Computed values

With PBEsol, we obtain for tetragonal O₃PbTi (under 10 GPa pressure) (remark: doubtful) a theoretical smallest direct gap of 1.595 eV.
Calculations on NaBiHf2O6 (R3) (on the lattice of NaBiTi2O6) with PBEsol yield a theoretical smallest direct gap of 2.689 eV.
Calculations on Al₃O₆Sc (R3, no. 146) (-0.5% isotropic strain within the (0001) plane) with LDA yield a theoretical smallest direct gap of 5.335 eV.
With HSE06@PBE, we obtain for Bi₂O₂Se (I4/mmm, no. 139) a theoretical smallest direct gap of 2.048 eV.
With GW (G0W0@PBEsol), we obtain for Al₂GaN₃ (P3̄m1, no. 164) (+2.4% isotropic strain within the (101̄0) plane) a theoretical smallest direct gap of 5.007 eV. In experiments on Al2GaN3 (alloy, P63mc), the band gap is 4.87 eV (film, optical transmittance and reflectance).
With GLLB-SC, we obtain for Al₂Ga₅InN₈ (I4̄m2, no. 119) (+0.5% isotropic strain within the (001) plane) a theoretical smallest direct gap of 2.952 eV.
Calculations on AlGaInP₃ (Cm, no. 8) (under 4 GPa pressure) with HSE06@PBE yield a theoretical smallest direct gap of 2.369 eV.
Calculations on Se (P2₁/c, no. 14) with HSE06@PBE yield a theoretical smallest direct gap of 1.983 eV. When it is measured, the band gap is 1.74 eV (β).
With mBJ, we obtain for AlNbO₆Pb₂ (Pmm2, no. 25) a theoretical smallest direct gap of 2.039 eV.
Calculations on ClKO₄ (F4̄3m, no. 216) (under 4.5 GPa pressure) with PBE+D3 yield a theoretical smallest direct gap of 5.036 eV. In the lab, ClKO4 (Pnma) at ambient pressure shows a band gap of 6.0 eV (approximate value).
Calculations on O₉TeW₂ (Cmmm, no. 65) (under 10 GPa pressure) with WC yield a theoretical smallest direct gap of 1.353 eV.
Calculations on Hf₂KO₆Sc (Amm2, no. 38) (under 10 GPa pressure) with AM05 yield a theoretical smallest direct gap of 3.720 eV.
With HSE06@PBE, we obtain for Ge₂O₄S₂Zr (P1, no. 1) a theoretical smallest direct gap of 3.784 eV.
With HSE06, we obtain for beta-N₄Si₃ a theoretical smallest direct gap of 5.991 eV. When N4Si3 (c (cubic), Fd-3m) is measured, the band gap is 4.8 eV.
Calculations on h-BN with LDA (VWN) yield a theoretical smallest direct gap of 3.391 eV. Experimentally, BN (hexagonal (h-BN), P63/mmc) has a smallest direct gap of 6.4 eV (film, 300 K, photocurrent spectroscopy).
Calculations on CaHfRb₂Se₄ (C2/m, no. 12) (uniaxial [100] strain of +1.2%) with PBEsol yield a theoretical smallest direct gap of 0.939 eV.
Calculations on O₂Zr (P4₂/nmc, no. 137) (+1.5% isotropic strain within the (001) plane) with AM05 yield a theoretical smallest direct gap of 3.799 eV. Experiment gives O2Zr (tetragonal, P42/nmc) a smallest direct gap of 5.87 eV (film, nanostructure, 5 nm layers in Al2O3 nanolaminate, Al2O3 absorption subtracted, optical transmission and reflection).
Calculations on SSeSn (P2₁/m, no. 11) with B3PW91 yield a theoretical smallest direct gap of 2.004 eV.
With HSE03, we obtain for cubic BaO₃Ti (Pm3̄m, no. 221) (uniaxial [111] strain of -2.4%) a theoretical smallest direct gap of 2.847 eV. Experimentally, unstrained BaO3Ti (Pm-3m) has a band gap of 3.41 eV (thermal gap from high-temperature equilibrium conductivity (above 600 C), conductivity minimum vs PO2).
With PBE0@PBE, we obtain for α-O₈P₂Sr₃ (R3̄m, no. 166) (+1.6% (0001) biaxial strain, out-of-plane dimension fixed) a theoretical smallest direct gap of 8.496 eV.
With PBE+U, we obtain for Ba₂O₉SrTi₃ (Cm, no. 8) (+0.5% isotropic strain within the (001) plane) (remark: doubtful) a theoretical smallest direct gap of 2.249 eV.
Calculations on BaHf₂O₆Sr (P4/mmm, no. 123) (uniaxial [110] strain of -1.5%) with r2SCAN yield a theoretical smallest direct gap of 4.405 eV.
Calculations on InAlSb2 (P-4m2) (+3% shear strain between [001] and [110]) with PBE yield a theoretical smallest direct gap of 0.624 eV.
With r2SCAN+D3(BJ), we obtain for AlBN₂ (P6̄m2, no. 187) a theoretical smallest direct gap of 2.947 eV.
Calculations on cubic KO₃Ta (-3.6% (001) biaxial strain, out-of-plane dimension fixed) with GW (G0W0@LDA) yield a theoretical smallest direct gap of 4.454 eV. In experiments on unstrained KO3Ta (Pm-3m), the smallest direct gap is 4.15 eV (295 K, spectroscopic ellipsometry).
Calculations on Pb2ZrTiO6 (P4mm) with rSCAN yield a theoretical smallest direct gap of 3.354 eV.
With HSEsol, we obtain for GeO₂ (R32, no. 155) a theoretical smallest direct gap of 4.989 eV. Experimentally, GeO2 (rutile, P42/mnm) has a band gap of 4.68 eV (10 K, optical absorption).
With mBJ, we obtain for Cd₄S₃Te (Cm, no. 8) a theoretical smallest direct gap of 1.733 eV.
With r2SCAN, we obtain for H₆KMgSc (P6̄m2, no. 187) a theoretical smallest direct gap of 1.678 eV.
Calculations on S₃TaTl (Pnma, no. 62) (uniaxial [100] strain of +2.25%) with AM05 yield a theoretical smallest direct gap of 0.603 eV. In experiments on unstrained S3TaTl (Pnma), the optical gap is 0.78 eV (at an unstated temperature).
With PBE, we obtain for a two-dimensional crystal of MoSe₂ (using the MoS₂ cell parameters) a theoretical smallest direct gap of 1.900 eV.
With GW (G0W0@PBE), we obtain for Al₅N₆Sc (R3, no. 146) a theoretical smallest direct gap of 5.211 eV.